Calculated properties

Zn(Al) (site 2 of 2) in ordered Ga0.4Al0.6N (Imm2) (1/15 substitution) was studied in DFT-LDA (remark: doubtful: it includes the strain energy of another functional's geometry), where its substitution energy E_sub equals 4.60 eV.
Within r2SCAN+rVV10, Bi(Ge) (site 2 of 3) in Ge3Sb2SeTe5 (P1) (1/9 substitution) is found to have a density of states within about 0.4 eV of the Fermi energy of 0.341 states/eV per atom.
Within GGA-PBEsol, Cu3Na3P2S8 (P1) is found to have an average volume per atom of 19.8 Å^3/atom.
CrIr6Mn (P-6m2) was studied in GGA-PBEsol, where its bulk elastic modulus equals 338 GPa.
Within optB88-vdW, the Rh3Ta (0001) surface (P6_3/mmc) (11.0 Å thick film) (remark: doubtful: it includes the strain energy of another functional's geometry) is found to have a surface energy γ of 2.59 J m-2.
Re(Ti) in Co7Ge6Ti4 (Im-3m) (1/8 substitution) was studied in r2SCAN+SOC (remark: doubtful: it includes the strain energy of another functional's geometry), where its substitution energy E_sub equals 3.02 eV.
Within B3LYP, Ge(Sn) in stannite-type Ag2S4SnZn (1/4 substitution) is found to have a computed largest spacing between adjacent energy levels near the Fermi level of 1.636 eV and a computed occupied-unoccupied gap of 1.636 eV.
Cl(Te) (site 1 of 2) in P3PtTe4Y8 (R-3m) (25% Cl substitution) was studied in r²SCAN, where its unit-cell edge length a equals 8.272 Å, its lattice parameter c equals 21.05 Å, its mean dopant–neighbour distance over the 6 closest atoms equals 3.165 Å and its relative variation of the volume per atom equals -1.410 %.
the Ba2GaSe (100) surface (Cmcm) (9.4 Å thick film) was studied in SG4, where its density of states within about 0.2 eV of the Fermi energy equals 0.700 states/eV per atom.
Within DFT-LDA, Br substituting for Te (next to 3 Bi) in a sheet of BiSbSeTe2 (12.5% Br) (remark: doubtful) is found to have an electron work function of 4.11 eV.
Within PET-OMat-S (machine-learned potential), the KRbSe5 (010) surface (Cm) (12.6 Å thick film) is found to have a surface energy γ of 0.17 J m-2.
the B2 CoSc (110) surface (6.5 Å thick film) was studied in r2SCAN+rVV10, where its largest atomic spin magnetic moment equals 1.413 Bohr magnetons.
V(Pd)^× (site 6 of 7) in In5Pd11 (P2/m) (In-rich case, periodic cell with 32 atoms) was studied in optB88-vdW (remark: doubtful: it includes the strain energy of another functional's geometry), where its defect formation energy equals 0.32 eV.
the BaMg2O3 (100) surface (Immm) (3.5 Å thick film) was studied in r2SCAN+D3(BJ) (remark: doubtful: it includes the strain energy of another functional's geometry), where its surface energy γ equals 1.38 J m-2.
Within GGA-PBEsol, the GeNi5 (100) surface (Cmmm) (3.5 Å thick film) is found to have a density of states within about 0.2 eV of the Fermi energy of 1.515 states/eV per atom, a near-E_F spin polarization of -48.85 % and a largest atomic spin magnetic moment of 0.366 Bohr magnetons.
Within r²SCAN, V(Ba)^× in BaCoFeP2 (I-4m2) (25-site supercell) is found to have an average outward displacement of the defect's nearest neighbors of -0.037 Å and a maximum displacement of a host atom from its unrelaxed position of 0.220 Å.
Within r²SCAN, Li3Tl (Fm-3m) is found to have a unit-cell edge length a of 6.640 Å. As measured, Li3Tl (Fm-3m) has a = 6.671 Å (Fe3Al type (D0_3)).
the CrW (001) surface (P4/nmm) (12.0 Å thick film) was studied in BLYP, where its electron work function equals 3.25 eV.
Within r2SCAN+rVV10, the (100) surface of WRuO4 (Cmmm) (10.2 Å film) is found to have a computed electronic band gap of 0.00 eV.
Al4Cu7PtRu2 (Amm2) was studied in MACE-MPA-0 (machine-learned potential), where its bulk elastic modulus equals 138 GPa.
Within DFT-LDA, the CuInTe2 (100) surface (Pmn2_1) (4.4 Å thick film) is found to have a computed lowest direct band-gap energy E_dir of 0.691 eV. When bulk CuInTe2 (I-42d) is measured, the band gap is 0.95 eV.
The (100) surface of K5H4F (Immm) (5.9 Å film) was studied in r2SCAN+rVV10, where its electron affinity χ equals 0.52 eV.
the Cu2MgY (110) surface (Fm-3m) (7.0 Å thick film) was studied in GGA-PBEsol, where its surface energy γ equals 1.20 J m-2.
Within r2SCAN+D3(BJ), ordered AgBr0.5I0.5 (P6_3mc) is found to have an average volume per atom of 29.5 Å^3/atom.
Within MS-B86bl, Au(Ag) in AgMg4SrZn2 (R-3m) (1/4 substitution) is found to have a density of states within about 0.4 eV of the Fermi energy of 0.412 states/eV per atom.
Within MVS, Nb2Sb12Te21 (R-3) (widely separated impurity pair) is found to have a net spin magnetic moment per cell of 4.011 Bohr magnetons and a largest atomic spin magnetic moment of 1.477 Bohr magnetons.
Co2FeNi4 (R3m) was studied in EAM (force field), where its bulk elastic modulus equals 168 GPa.
Ir3Si (I4/mcm) was studied in mBEEF, where its density of states within about 0.2 eV of the Fermi energy equals 0.554 states/eV per atom.
Au(Cu) in CuMg2Ni (Fm-3m) (1/8 substitution) was studied in GGA-PBEsol, where its density of states within about 0.4 eV of the Fermi energy equals 0.437 states/eV per atom.
Within DFT-LDA, Br(Se) in Cu2HfS2Se (P-1) (1/4 substitution) is found to have a computed largest spacing between adjacent energy levels near the Fermi level of 0.926 eV and a computed occupied-unoccupied gap of 0.000 eV.
Sn(Al) in AlCr3 (Pm-3n) (1/8 substitution) was studied in DFT-LDA (remark: doubtful: it includes the strain energy of another functional's geometry), where its substitution energy E_sub equals 1.58 eV.
Within GGA-PBEsol, the IrNb3Pt2 (110) surface (P4/mmm) (7.9 Å thick film) is found to have an electron work function of 4.57 eV.